Calculated properties

formula  symmetry  case  method  remark  top optical phonon [cm⁻¹]  experiment
c-Zr3N4  I-43d  +1% biaxial strain in the (001) plane  Hartree-Fock  without LO-TO splitting  766  -
CaHg  #63  -  PBEsol  without LO-TO splitting  167  -
TiSiO4  Cmmm  -  N12  without LO-TO splitting  864  -
BaCuAs  #187  lattice fixed to that of BaCuP  AM05  without LO-TO splitting  247  -
MgLa2Zn  #225  -  PBEsol  without LO-TO splitting  209  -
ScAlCl6  #5  -  optB88-vdW  without LO-TO splitting  392  -
BaPt2Cu3  P6/mmm  -  PBEsol  without LO-TO splitting  231  -
Rb2TlTaSe4  #121  -  MACE-MPA-0 (machine-learned potential)  without LO-TO splitting  260  -
AgHgAlTe3  #8  -  r2SCAN  without LO-TO splitting  322  -
Ba4MgCd  #123  -  PBEsol  without LO-TO splitting  161  -
TiMoGeC3  #156  -  r2SCAN  without LO-TO splitting  766  -
SnS2  #227  -  PET-OMAD-S (machine-learned potential)  without LO-TO splitting  314  SnS2 (P-3m1): highest zone-centre phonon 339 cm⁻¹ (single crystal, room-temperature far-infrared reflectivity)